Simulation summary

[r²SCAN] barium scandium gold oxide Ba₂ScAuO₆ (space group Fm3̄m, cubic), fluorine on the oxygen site (F_O), 1 in 24: lattice parameter a = 8.221 Å, mean dopant-site bond length (CN = 2) = 2.158 Å, change in cell volume per atom = 1.197 %
[HSE06] defect chalcopyrite Ga₂ZnSe₄ (space group I4̄, tetragonal), bismuth on the zinc site (Bi_Zn), 1 in 5: lattice parameter a = 5.774 Å, lattice constant c = 10.76 Å, mean dopant-site bond length (CN = 4) = 2.856 Å, change in cell volume per atom = 4.567 %
[r²SCAN] CsCl-type InPd, scandium on the indium site (Sc_In), 1 in 16: lattice parameter a = 3.267 Å, mean dopant-site bond length (CN = 8) = 2.813 Å, change in cell volume per atom = 0.102 %
[r²SCAN] Hf₇C₂N₅ (space group I4/mmm, tetragonal): lattice parameter a = 3.223 Å, lattice constant c = 31.95 Å
[rVV10] Mo₃TiS₂Te₆ (space group Pm, monoclinic), vanadium on the molybdenum site (next to 2 S and 4 Te), 1 in 6: lattice parameter a = 6.165 Å, lattice constant b = 3.536 Å, lattice constant c = 13.84 Å, mean dopant-site bond length (CN = 6) = 2.633 Å, change in cell volume per atom = -0.070 %
[r²SCAN] sodium lithium tin bromide NaLiSn₂Br₆ (space group R3, rhombohedral), aluminum on the tin site (Al_Sn) (site 1 of 2), 1 in 6: lattice parameter a = 7.473 Å, lattice constant c = 20.43 Å, mean dopant-site bond length (CN = 6) = 2.986 Å, change in cell volume per atom = 1.430 %
[GGA-PBEsol] Ca-Mg-Zn compound Ca₂Mg₄Zn, (0001)-oriented film, about 15 Å thick (on the ordered crystal's own axes): lattice parameter a = 5.209 Å, average nearest-neighbor distance ⟨dNN⟩ = 2.951 Å, geometric thickness (center to center of the outermost atoms) = 12.85 Å
[r²SCAN] Sr-Au-Ag compound Sr₃Au₉Ag₂ (space group C2/m, monoclinic), zinc on the gold site (Zn_Au) (8-fold site), 1 in 18: lattice parameter a = 14.64 Å, lattice constant b = 9.673 Å, lattice constant c = 4.630 Å, mean dopant-site bond length (CN = 8) = 2.749 Å, change in cell volume per atom = -0.699 %
[r²SCAN] B-V2O5 (space group C2/c), Pt substituting for V, 8.33% Pt: lattice parameter a = 11.96 Å, lattice constant b = 4.649 Å, lattice constant c = 5.309 Å, mean dopant-site bond length (CN = 3) = 1.938 Å, change in cell volume per atom = 0.657 %
[r²SCAN] calcium copper phosphide Ca₂Cu₆P₅ (space group I4/mmm, tetragonal): lattice parameter a = 3.991 Å, lattice constant c = 24.45 Å [expt.: a = 4.017, c = 24.663 Å (tetragonal, single and double Cu-P layers, 300 K, powder XRD)]
[r²SCAN] Ti (space group C2/m, monoclinic), hafnium at a substitutional site (Hf_Ti) (site 1 of 2), 1 in 36: lattice parameter a = 5.087 Å, lattice constant b = 2.935 Å, lattice constant c = 7.234 Å, mean dopant-site bond length (CN = 12) = 2.951 Å, change in cell volume per atom = 0.835 %
[r²SCAN] orthorhombic Mo₂C, boron on the carbon site (B_C), 1 in 8: lattice parameter a = 4.727 Å, lattice constant b = 6.068 Å, lattice constant c = 5.237 Å, mean dopant-site bond length (CN = 6) = 2.147 Å, change in cell volume per atom = 0.569 %
[HSE06] H6AlO4I (space group C2/c): lattice parameter a = 9.568 Å, lattice constant b = 14.07 Å, lattice constant c = 5.207 Å
[r²SCAN] SnGeSi₁₀ (space group P3m1, trigonal): lattice parameter a = 3.925 Å, lattice constant c = 19.28 Å
[r²SCAN] Ga3Al3PSb5 (space group Pmm2), As substituting for Sb (site 4 of 5), 1 in 10: lattice parameter a = 4.246 Å, lattice constant b = 4.247 Å, lattice constant c = 18.00 Å, mean dopant-site bond length (CN = 4) = 2.495 Å, change in cell volume per atom = -2.011 %
[HSE06+D3] Sn₂S₃Se (space group P1̄, triclinic): lattice parameter a = 6.634 Å, lattice constant b = 7.376 Å, lattice constant c = 7.377 Å, crystallographic density Dx = 4.634 g/cc, average nearest-neighbor distance ⟨dNN⟩ = 2.580 Å, mean interlayer distance = 6.273 Å